First-principles data

With r2SCAN, we obtain for Ba3YWAs5 [P-1, triclinic] a density ρ of 5.59 g cm⁻³, a decomposition energy (negative if stable) of 75 meV per atom and an E_coh of 4.39 eV/atom. With r2SCAN, we obtain for Sr7LaTi6V2N16 [P4mm, tetragonal] (remark: the magnetic order is undecided) a net magnetic moment μ of 0.06 μ_B/atom. With r2SCAN, we obtain for spinel CdCr2S4 [Fd-3m] a maximum on-site magnetic moment of 2.81 μ_B, a magnetisation μ_0M of 0.51 T and a lowest energy among non-FM spin configurations, referenced to FM of 13 meV per magnetic atom. Experimentally, it has an ordered moment of 3 μB (normal cubic spinel, single crystal, for Cr, 2 K, SQUID magnetometry) and a saturation moment per atom of 0.8286 μB (single crystal, 4.5 K, SQUID magnetometry at 1 T). Calculations on Pt3Zn5Sn2 [P-6m2, hexagonal] with r2SCAN yield a V/N of 17.1 Å3/atom. Calculations on CrWN2 [Amm2] with r2SCAN yield a maximum on-site magnetic moment of 2.84 μ_B, a magnetisation μ_0M of 0.00 T and a lowest energy among non-FM spin configurations, referenced to FM of -425 meV per magnetic atom. With r2SCAN, we obtain for Hf2Ti2VMn6Si [P-3m1, trigonal] a computed band gap of 0.00 eV. With r2SCAN, we obtain for SrNbWO6 [Pmn2_1, orthorhombic] (remark: the magnetic order is undecided) a net magnetic moment μ of 0.04 μ_B/atom. With HSE06, we obtain for K3Ag3As2 [R-3m, rhombohedral] a computed band gap of 1.63 eV. Calculations on Mn2Fe6H [Fm-3m, cubic] with r2SCAN yield a G-modulus of 92 GPa and an E of 231 GPa. Calculations on Ca2C2Te [R-3m, rhombohedral] with r2SCAN yield a V/N of 23.0 Å3/atom. With r²SCAN+U, we obtain for Y2Cu2O5 [P2_1/m, monoclinic] a G-modulus of 49 GPa and an E of 130 GPa. Calculations on the (100) surface of Ba2Co3O6(O2) [I-42m, tetragonal] with r2SCAN (remark: perhaps lowered by a distortion) yield a γ_surf of 0.62 J/m^2. With r²SCAN+rVV10, we obtain for BeNiHfS4 [Pnma, orthorhombic] a V/N of 17.7 Å3/atom. Calculations on Na2TiO2S [Cmcm, orthorhombic] with HSE06 yield a computed smallest direct gap of 3.64 eV. Calculations on CdAl2GeAs4 [I-42m, tetragonal] with r²SCAN+rVV10 yield a net magnetic moment μ of 0.00 μ_B/atom. With r2SCAN, we obtain for In7Ge3 [P-3, trigonal] a V/N of 25.6 Å3/atom. With r2SCAN, we obtain for Ca3LaGaSb4 [P2_1/c, monoclinic] a heat of formation of -1.09 eV/atom. With DD-RSH-CAM with spin-orbit coupling, we obtain for Ga2O3 [Immm, orthorhombic] a computed DD-RSH-CAM direct–fundamental gap difference E_g,dir − E_g of 0.00 eV. Calculations on SrCaSc2O5 [Cmcm] with r2SCAN yield a V/N of 12.9 Å3/atom. With DFT (HSE06), we obtain for Na2CuO2 [Immm, orthorhombic] (start: HSE06) a HSE06 band gap before the G0W0 quasiparticle correction of 2.45 eV. Calculations on the (011) surface of BeGeO3 [Cmcm] with r2SCAN yield a γ_surf of 0.41 J/m^2. Calculations on FeInO2F2 [I4_1md, tetragonal] with r2SCAN yield a G-modulus of 52 GPa and an E of 139 GPa. Calculations on ZnBe3P2N6 [P1, triclinic] with a fit to the RPA's screening (on r²SCAN's bands) yield a screening parameter of 1.50 Å⁻¹. With r2SCAN, we obtain for ScF3 [P6/mmm, hexagonal] a G-modulus of 37 GPa and an E of 94 GPa. With HSE06, we obtain for BiNiO2F [Cc, monoclinic] a computed band gap of 3.51 eV. Calculations on LiNdCu2O4 [P4/mmm, tetragonal] with r2SCAN (remark: 4f moments left out) yield a maximum on-site magnetic moment of 0.47 μ_B, a magnetisation μ_0M of 0.00 T and a lowest energy among non-FM spin configurations, referenced to FM of -43 meV per magnetic atom. With r²SCAN+rVV10, we obtain for LaAuS [I4_1/acd, tetragonal] a heat of formation of -1.71 eV/atom. Calculations on YGeRuO6 [P-31c, trigonal] with r2SCAN yield a density ρ of 5.58 g cm⁻³, a decomposition energy (negative if stable) of -9 meV per atom and an E_coh of 5.64 eV/atom. With r2SCAN, we obtain for NbPtGe [Pnma] a density ρ of 12.45 g cm⁻³, a decomposition energy (negative if stable) of -9 meV per atom, an E_coh of 5.91 eV/atom and a Fermi-level density of states of 0.53 per eV per atom. With r²SCAN+rVV10, we obtain for FeScGeSe5 [P2_1/m, monoclinic] a computed band gap of 0.19 eV. With r2SCAN, we obtain for TaGaC [P-3m1, trigonal] a heat of formation of 0.18 eV/atom. Calculations on Sr3Sc3Sb4 [C2/m, monoclinic] with r2SCAN (remark: the magnetic order is undecided) yield a net magnetic moment μ of 0.28 μ_B/atom.